Computed values

With MACE-MPA-0+D3(BJ) (machine-learned potential), we obtain for Sc8Se6Te5S (Pm, No. 6) a mean atomic volume of 25 Å^3/atom.
With PET-OMAD-S (machine-learned potential), we obtain for Au2Sn2Sb (Cmc21, No. 36) a mean atomic volume of 26 Å^3/atom.
With PET-MAD-S 1.6 (machine-learned potential), we obtain for Ag2ZnGeSe4 (C2, No. 5) a mean atomic volume of 25 Å^3/atom.
Calculations on La3Pd2Ag (R-3c, No. 167) with SevenNet-0 (machine-learned potential) yield a mean atomic volume of 29 Å^3/atom.
With r2SCAN, we obtain for La2RhFeSi4 (Pm, No. 6) a mean atomic volume of 18 Å^3/atom.
Calculations on Ni2SnO4 (Fd-3m, No. 227) with PBEsol yield a mean atomic volume of 11 Å^3/atom.
With HSE06, we obtain for Na3LiTi4Ir4Sn4 (P-43m, No. 215) a mean atomic volume of 16 Å^3/atom.
Calculations on Cd2Be4Se5S (P1, No. 1) with r2SCAN yield a mean atomic volume of 20 Å^3/atom.
Calculations on Ca2SnTe3 (P-3m1, No. 164) with r2SCAN yield a mean atomic volume of 33 Å^3/atom.
With r2SCAN+SOC, we obtain for TiAu2Zn2 (Cmcm) a mean atomic volume of 16 Å^3/atom.
With PET-OMAD-S (machine-learned potential), we obtain for BiSb3W2O12 (Cm, No. 8) a mean atomic volume of 14 Å^3/atom.
With PBEsol, we obtain for TbAgTe2 (P-421m) (remark: not the ground state) a mean atomic volume of 28 Å^3/atom.
Calculations on Mg2HfZr3In2 (Fmmm, No. 69) with r2SCAN yield a mean atomic volume of 22 Å^3/atom.
With PBEsol, we obtain for RhCu3Ga3 (P63/m, No. 176) a mean atomic volume of 13 Å^3/atom.
Calculations on ordered Al0.75In0.25N (Pm-3m, No. 221) with r2SCAN yield a mean atomic volume of 10 Å^3/atom.
With HSE06, we obtain for Zr5TaRu8Al2 (P2/m, No. 10) a mean atomic volume of 16 Å^3/atom.
With HSE06, we obtain for Na2MgCoF6 (R3) a mean atomic volume of 12 Å^3/atom.
Calculations on FeCoNiAu3 (Pm) with MACE-MPA-0 (machine-learned potential) yield a mean atomic volume of 15 Å^3/atom.
Calculations on ordered NiGe0.25Si0.75 (Pmn21, No. 31) with r2SCAN yield a mean atomic volume of 12 Å^3/atom.
Calculations on ordered Ga0.6Al0.4P (Imm2, No. 44) with PET-MAD-S 1.6+D3(BJ) (machine-learned potential) yield a mean atomic volume of 20 Å^3/atom.
Calculations on Ba2CoB2O6 (C2/m, No. 12) with MACE-MPA-0 (machine-learned potential) (remark: not the ground state) yield a mean atomic volume of 14 Å^3/atom.
Calculations on Ta2O5 (C2/m) with HSE06 (remark: doubtful: two programs disagree under PBEsol) yield a mean atomic volume of 18 Å^3/atom. Experiment gives Ta2O5 (Pmmm) a volume of 12.73 Å³/atom (diffraction).
With PET-OMat-S (machine-learned potential), we obtain for Ba6Ni2S3O5 (C2, No. 5) a mean atomic volume of 24 Å^3/atom.
Calculations on YSc2N3 (Cmcm, No. 63) with PET-MAD-S 1.6 (machine-learned potential) yield a mean atomic volume of 15 Å^3/atom.
With PBEsol, we obtain for TiNb3Al6Pt6 (Pmm2, No. 25) a mean atomic volume of 15 Å^3/atom.
With PET-OMat-S (machine-learned potential), we obtain for PdCoSn4 (P4/mmm, No. 123) a mean atomic volume of 22 Å^3/atom.
With PBEsol, we obtain for TaRhNiCu (I-4m2, No. 119) a mean atomic volume of 13 Å^3/atom.
With PBEsol, we obtain for Mg2WTeO8 (P2) a mean atomic volume of 11 Å^3/atom.
Calculations on K2CdPbO4 (P2/m, No. 10) with MACE-MPA-0 (machine-learned potential) yield a mean atomic volume of 16 Å^3/atom.
With PBEsol, we obtain for V4AuC2S (P-6m2, No. 187) a mean atomic volume of 12 Å^3/atom.
Calculations on Cs2RuO2Cl4 (I4/mmm, No. 139) with HSE06 yield a mean atomic volume of 31 Å^3/atom.
Calculations on ZrSnPtSe6 (Cm, No. 8) with r2SCAN+rVV10 yield a mean atomic volume of 24 Å^3/atom.